Computed values

1. PdSe (space group P42/m): PBEsol formation energy -0.3 eV per atom
2. Hf2ZrVO8 (space group Pmm2): rSCAN magnetic moment 0.1 μB per atom
3. Nb5N6 (space group P63/mcm), -1.5% biaxial strain in the (11-20) plane: LDA lattice constant a 5.111 Å, lattice constant c 10.11 Å, density 7.869 g/cm³, mean distance to the nearest neighbour 2.106 Å, shortest distance from Nb to its first shell of neighbours 2.093 Å, longest distance from Nb to its first shell of neighbours 2.175 Å; vs observed: unstrained Nb5N6 (P63/mcm): a = 5.193, c = 10.38 Å (diffraction)
4. WReS4 (space group P-3m1): PBE+D3(BJ) volume 17 Å³ per atom
5. MgGdPtIn3 (space group Pmma): PBE+U magnetic moment 0.0 μB per atom
6. Zr2CO (space group P4/mmm): PBEsol lowest optical phonon at the zone centre (negative if imaginary) 187.7 cm⁻¹
7. CdAl2Se2Te2 (space group C2), +3% biaxial strain in the (001) plane, other dimensions held: LAK calculated smallest direct gap 2.221 eV
8. ordered WS1.25Te0.75 (space group Cm), -2.4% biaxial strain in the (100) plane: PBE+D3(BJ) volume 19 Å³ per atom
9. TaCo4Ni3Si4 (space group Pm): PET-OMat-S (machine-learned potential) formation energy -0.4 eV per atom
10. Al2O3 (space group Pna21): PBEsol volume 9 Å³ per atom; vs observed: volume 9.03 Å³/atom (diffraction)
11. GeO, ultrathin sheet: PBEsol ionization energy 5.6 eV
12. ZrNbN2 (space group P-3m1): r2SCAN volume 11 Å³ per atom
13. Na6Cl5I (space group Cmmm), +0.5% biaxial strain in the (001) plane: HSE06@PBE calculated smallest direct gap 5.671 eV
14. ordered Zr0.5Ti0.5O2 (space group Cmmm): PBE lattice constant a 6.705 Å, lattice constant b 6.776 Å, lattice constant c 3.131 Å, density 4.741 g/cm³, mean distance to the nearest neighbour 2.004 Å; vs observed: Zr0.5Ti0.5O2 (orthorhombic, Pbcn): density 5.15 g/cm³ (theoretical density from unit cell)
15. TiSiO4 (space group F-43m): GLLB-SC calculated smallest direct gap 6.868 eV
16. ordered Sn0.125Ge0.875 (space group Pmm2): GFN1-xTB (tight binding) volume 25 Å³ per atom